Computed values

Calculations on rhombohedral AlY3O6 (space group R3) with revTPSS (remark: doubtful: it includes the strain energy of another functional's geometry) yield an E_form of -3.39 eV/atom.

In experiments on PtNi (P4/mmm), the formation enthalpy is -19 kJ/mol (298 K, calorimetry). Calculations on hexagonal PtNi (space group P-6m2) with PET-OMat-S (machine-learned potential) yield an E_form of -0.02 eV/atom.

Calculations on cubic AlB3P4 (space group P-43m) with AM05 yield an E_form of -0.23 eV/atom.

With MACE-MPA-0+D3(BJ) (machine-learned potential), we obtain for Al2PAs (space group P-4m2) an E_form of -0.50 eV/atom.

With rev-vdW-DF2, we obtain for trigonal TiNbSe2Te2 (space group P3m1) an E_form of -0.73 eV/atom.

With SevenNet-0+D3(BJ) (machine-learned potential), we obtain for BiSb3SeTe5 (space group Cm) an E_form of -0.19 eV/atom.

With SevenNet-l3i5 (machine-learned potential), we obtain for Hf4CrCN4 (space group R3m) an E_form of -1.32 eV/atom.

With DFT-LDA, we obtain for KInOSe (space group Pmm2) an E_form of -1.22 eV/atom.

With DFT (PBEsol), we obtain for orthorhombic GeMoCSn (space group Pmm2) an E_form of 0.65 eV/atom.

With DFT (PBE), we obtain for monoclinic SnRuSr2O6 (space group C2/m) an E_form of -1.94 eV/atom.

Calculations on orthorhombic AgIrMoW (space group Pmm2) with LAK (remark: doubtful: it includes the strain energy of another functional's geometry) yield an E_form of 0.32 eV/atom.

Calculations on KBiTi2O6 (space group Pmm2) with DFT (PBE) (remark: doubtful) yield an E_form of -2.48 eV/atom.

Calculations on monoclinic AlLuLa2O6 (space group C2/m) with SevenNet-0 (machine-learned potential) yield an E_form of -3.43 eV/atom.

Calculations on rhombohedral Mg2GeSiO6 (space group R3) with DFT-LDA (remark: doubtful: it includes the strain energy of another functional's geometry) yield an E_form of -2.70 eV/atom.

With DFT (PBEsol), we obtain for tetragonal TiBa6SiO10 (space group I-42m) an E_form of -2.96 eV/atom.

With DFT (PBE), we obtain for orthorhombic Cd2Mg2S3Se (space group Cmmm) an E_form of -0.90 eV/atom.